With PBEsol, we obtain for ordered Sn0.25Si0.75O2 (Cmmm, no. 65) an a-axis length of 6.039 Å, a unit-cell parameter b of 6.221 Å and a lattice parameter c of 5.673 Å.
Calculations on the (11-20) face of gold yttrium sulfide AuYS2 (P3m1, no. 156) (d_slab = 8.8 Å) with r2SCAN (remark: doubtful: the cells may differ in a second way, such as a distortion that only some of them made, so their differences needn't come from the stated change) yield a surface energy per unit area of 0.16 J m⁻².
Calculations on Ni2GeSi (P21) with PBE yield a volume per atom of 12.4 Å³ per atom.
Calculations on C14 ZrAl2 (P63/mmc) with r2SCAN yield a DOS near EF (about ±0.4 eV) of 0.340 states/eV per atom.
With PBE, we obtain for SnCSi10 (Cm, no. 8) a density of 2.913 g/cm^3, an average distance from each atom to its closest neighbor of 2.240 Å, an a-axis length of 19.72 Å, a unit-cell parameter b of 3.763 Å, a lattice parameter c of 6.322 Å and an angle between the a and c axes of the conventional cell of 90.33 degrees.
Calculations on the (001) face of elemental silicon-I (4.1-Å-thick slab passivated with hydrogen) with LAK yield an ionization potential of 5.99 eV.
Calculations on a nanosheet of Hf3S5Se (Cm, no. 8) (thickness 1 layer) with optB88-vdW yield an electron affinity of 5.29 eV.
With vdW-DF, we obtain for a C_B center (next to 5 B and 1 P) in boron subphosphide (B6P) (R-3m, no. 166) (1/24 substitution) (remark: doubtful: it includes the strain energy of another functional's geometry) a ΔE_sub of 2.92 eV.
Measurements on HfO2 (P21/c) find a volume of 11.53 Å³/atom (diffraction). Calculations on ferroelectric orthorhombic hafnium dioxide with MACE-MPA-0 (machine-learned potential) yield a volume per atom of 11.2 Å³ per atom.
Calculations on the (110) surface of IrNi2Au (Pmmm) (6.5 Å film) with LDA (remark: doubtful) yield a work function of 5.57 eV.
With PET-OMat-S (machine-learned potential), we obtain for an In_Zn center (site 1 of 2) in cadmium zinc telluride CdZn2Te3 (P3m1, no. 156) (1/8 substitution) a ΔE_sub of 0.67 eV.
With PBE+D3(BJ), we obtain for a nanosheet of 1T-Nb2CS2 (thickness 1 layer) a cleaving energy of 0.60 J m⁻².